DFT results

compound  space group  case  expt.  method  remark  result
trigonal AlGaCu2O4  P-3m1  -  -  PBE  -  lowest optical phonon at the zone centre (negative if imaginary) 62.45 cm⁻¹; mean electronic relative permittivity 5.642
tetragonal TaInSr2O6  I4/m  -  TaInSr2O6 (P21/c): band gap = 3.84 eV (powder, diffuse reflectance)  HSE06@PBE  -  calculated band gap 6.1 eV
orthorhombic calcium trisulfide  Pmm2  -  -  r²SCAN  doubtful  density of states within about 0.2 eV of the Fermi level 0.147 states/eV per atom
InTaO4  Cmmm  -  -  mBJ  -  mean electron mass 0.96 electron masses
tetragonal ZnCdMg2Se4  P4/mmm  -  -  PBEsol  -  volume 20 Å³ per atom
monoclinic GeSi2N4  Pm  -  -  PET-MAD-S 1.6 (machine-learned potential)  -  volume 11 Å³ per atom
monoclinic IrRuSr4O8  C2/m  biaxially strained by -3% in the (010) plane, cell otherwise fixed  -  PBEsol  doubtful  net moment 0.0 μB per atom
tetragonal SbO2F  P4/mmm  -  -  r²SCAN  -  density of states within about 0.2 eV of the Fermi level 0.094 states/eV per atom
orthorhombic HfAl2BaO6  Imm2  fixed SrAl2HfO6 cell  -  PBE  -  mean distance to the nearest neighbour 1.975 Å; mean distance from the Ba site to its 5 nearest neighbours 2.549 Å
Ba4Cu2P3Cl3  C2/m  -  -  PBEsol  -  lattice constant a 17.15 Å; lattice constant b 4.492 Å; lattice constant c 9.021 Å; density 4.245 g/cm³; mean distance to the nearest neighbour 2.650 Å; β of the conventional cell 99.62 °
tetragonal CuNa2CsSe2  P4mm  -  -  PBE  -  calculated smallest direct gap 0.504 eV
cubic thallium(I) chloride  Fm-3m  -  TlCl (Pm-3m): shear modulus = 9 GPa, Young's modulus = 24 GPa  r2SCAN+rVV10  -  shear modulus (Hill average) 6.65 GPa; Young's modulus (Hill average) 18.32 GPa; elastic constant C11 56.28 GPa; elastic constant C12 9.01 GPa; elastic constant C44 1.76 GPa